How well do first-principles methods describe CuAlCOCl4 (P-1)?

Volume. Calculations give 22.92 Å³/atom with r2SCAN+D3(BJ), 22.64 Å³/atom with r2SCAN+rVV10, 22.91 Å³/atom with rVV10, 22.97 Å³/atom with PET-OMat-S+D3(BJ) (machine-learned potential), 23.17 Å³/atom with r2SCAN+D4, 23.01 Å³/atom with HSE06+D3(BJ) and 21.06 Å³/atom with DFT (LDA). Experiment gives 24.41 Å³/atom (298 K, diffraction).